Computed values

According to optB88-vdW, Ge2 Pb2 S3 Te3 (space group Cm, No. 8) has a DOS within ~0.4 eV of EF of 0.436 states/eV per atom.
At the DFT-PBE level, the zirconium oxide ZrO2 (space group Pca21, No. 29) shows a volume per atom of 12 A^3/atom. Experimentally, it has a volume of 11.28 Å³/atom (diffraction).
According to MACE-MPA-0+D3(BJ) (machine-learned potential), LiCuHf2Se5 (space group Cmcm) has a shear modulus (VRH average) of 24.69 GPa, an E_VRH of 62.98 GPa, a maximum zone-centre phonon frequency ω_max of the modelled cell of 226.5 cm^-1, a ν (Hill average) of 0.275, a vL (polycrystal) of 3.322 km s⁻¹ and a polycrystalline shear wave velocity of 1.849 km s⁻¹.
At the DFT-PBEsol level, a neutral missing antimony atom in half-Heusler VFeSb (24-atom host supercell) shows an average outward movement of the atoms coordinating the defect site of -0.122 Å and a maximum host-atom displacement of 0.122 Å.
At the DFT-PBEsol level, the lanthanum aluminum oxide LaAlO3 (space group Imma, No. 74) shows a ΔEf of -3.4 eV per atom. As measured, LaAlO3 (perovskite, R-3c) has a formation enthalpy of -1801.6 kJ/mol, or -3.7345 eV/atom (298 K).
According to DFT-PBEsol, a neutral Ge vacancy (site 2 of 6) in Ge3C (space group P3m1) (32-atom cell) has a DOS within ~0.4 eV of EF of 0.167 states/eV per atom.
According to DFT (LDA), Zr2TiSi3O12 (space group P2) has an average electron effective mass of 1.90 mₑ.
According to DFT-r2SCAN, Ca1 Mn2 O12 Si4 (space group C2, No. 5) has a lattice constant a of 9.492 Å, a b of 8.637 Å and a unit-cell parameter c of 5.353 Å.